DFT results

iridium monosilicide (#216), at 12 GPa | PBEsol | density of states within about 0.2 eV of the Fermi energy: 0.342 states/eV per atom | Fermi velocity averaged over the Fermi surface: 8.972 10⁵ m/s
iron(II) oxide (#131) | LDA (remark: not the ground state) | density of states within about 0.2 eV of the Fermi energy: 0.973 states/eV per atom | Fermi velocity averaged over the Fermi surface: 1.722 10⁵ m/s | spin polarization near the Fermi level: -66.97 % | largest local spin magnetic moment μ_spin: 2.132 μ_B [lab value: FeO (Fm-3m): ordered moment 4.03 μB (for Fe, for the composition Fe₀.₉₉O, at 8 K, by neutron diffraction, on a powder)]
TiSSe (P3m1) | LDA | density of states within about 0.2 eV of the Fermi energy: 0.274 states/eV per atom | Fermi velocity averaged over the Fermi surface: 3.935 10⁵ m/s
AsSb3 (Cm), +1% biaxial strain in the (100) plane | r²SCAN (remark: doubtful) | density of states within about 0.2 eV of the Fermi energy: 0.030 states/eV per atom